Calculated properties

[PBEsol] alpha-PbF2 [Pnma]: computed band gap = 4.2 eV; vs expt.: PbF2 (phase not stated): band gap = 5.8 eV (300 K)
[LDA (VWN)] ZnO [F-43m]: computed band gap = 0.6 eV; vs expt.: band gap = 3.27 eV (zinc blende)
[PBEsol] Mg₂Zn₃S₄Se [R3m, #160]: computed band gap = 1.8 eV
[r2SCAN] Ge₄SSe₇ [C2, #5], +0.5% biaxial strain in the (010) plane: computed band gap = 2.1 eV
[HSE06] Sc₃GaN₄ [Pm, #6]: computed band gap = 2.3 eV
[GW (G0W0 from PBE)] β-carborundum, -2.4% uniaxial strain along [001]: computed band gap = 1.8 eV; vs expt.: unstrained SiC (F-43m): band gap = 2.3 eV
[PBE] VRh3 [Pm-3m], +1.6% uniaxial strain along [001]: computed band gap = 0.0 eV
[HSE06] MoTiTe₄ [P4/mmm, #123], -0.75% biaxial strain in the (001) plane: computed band gap = 0.0 eV